Simulation summary

Experimentally, MgAu (Pm-3m) at ambient pressure has a melting point of 1160 °C, or 1433 K (thermal analysis). Calculations on CsCl-type MgAu (at 10 gigapascals) with DFT-PBEsol yield a D(E) averaged from about 0.2 eV below to about 0.2 eV above EF of 0.265 states/eV per atom, an avg. Fermi velocity vF of 13.63 10⁵ m/s and a melting point of 1982 K.

Calculations on Li2NbBiO6 in R3 with DFT-PBEsol yield a formation enthalpy of -1.92 eV/atom.

With DFT-PBE, we obtain for Te in Pm-3m a D(E) averaged from about 0.2 eV below to about 0.2 eV above EF of 0.599 states/eV per atom, an avg. Fermi velocity vF of 15.09 10⁵ m/s and an energy relative to the P3221 phase of 36.91 meV/atom.

Calculations on Ge2 Te5 V2 in P-3m1 (at the lattice parameters of Ge2Sb2Te5) with DFT (LDA) (remark: doubtful) yield a D(E) averaged from about 0.2 eV below to about 0.2 eV above EF of 0.676 states/eV per atom.

With DFT-PBEsol, we obtain for vacancy-ordered double perovskite Cs2SnI6 (biaxially strained by -1% in the (001) plane) a calculated electronic band gap of 0.00 eV.

With DFT (LDA), we obtain for AgInO in P4/mmm (at 2.5 GPa) an avg. Fermi velocity vF of 5.013 10⁵ m/s.

Calculations on Ca2 O3 Zn1 in Immm with DFT-PBE yield a ρ_calc of 4.181 g/cm3, an average nearest-neighbour interatomic distance of 2.270 Å, a lattice parameter a of 3.294 Å, a lattice parameter b of 4.760 Å, a lattice constant c of 9.807 Å and a Ca-site bond length averaged over the 6 nearest neighbours of 2.370 Å.

In the lab, NaBH8O7 (P-1) shows a formation enthalpy of -2112 kJ/mol (triclinic, single crystal). Calculations on NaBH8O7 in P-1 with r2SCAN+D3(BJ) (remark: doubtful: it includes the strain energy of another functional's geometry) yield a formation enthalpy of -1.32 eV/atom.

Calculations on Li2NbOsSe6 in R3 with SevenNet-0 (machine-learned potential) yield a formation enthalpy of -0.45 eV/atom.

With DFT (LDA), we obtain for TiNiSi4 in R-3m (-0.5% uniaxial strain along [11-20]) a D(E) averaged from about 0.2 eV below to about 0.2 eV above EF of 0.335 states/eV per atom, a strain-induced change in total energy of 0.168 meV/atom and an axial stress under uniaxial loading (tensile positive) of -0.798 GPa.

In experiments on Cu1 Mg1 P1 (Pnma), a = 6.532, b = 3.835, c = 7.17 Å (X-ray diffraction, on the paper's own axes). Calculations on Cu1 Mg1 P1 in Pnma (biaxially strained by -1% in the (100) plane) with DFT-PBEsol yield a lattice parameter a of 6.500 Å, a lattice parameter b of 3.776 Å, a lattice constant c of 6.974 Å, a ρ_calc of 4.611 g/cm3, an average nearest-neighbour interatomic distance of 2.432 Å and a minimum first-shell distance around P of 2.364 Å.

With DFT-PBEsol, we obtain for Cu1 O1 Tl1 in Cmme (remark: without LO-TO splitting) a highest Γ-point phonon frequency of 761 1/cm.

With rev-vdW-DF2, we obtain for WTaP2I2 in P-6m2 a formation enthalpy of 0.16 eV/atom.

Calculations on a sheet of Sb2SeTe2 with DFT-PBEsol yield a min. optical phonon freq. at Γ (imag. as negative) of 50.61 1/cm.

Calculations on Cd1 Pb2 Se1 Te2 in P3m1 with DFT-r2SCAN yield a calculated electronic band gap of 1.11 eV.

Calculations on Al2PSb in P-4m2 with MACE-MPA-0 (machine-learned potential) yield a bulk modulus B0 of 72 GPa.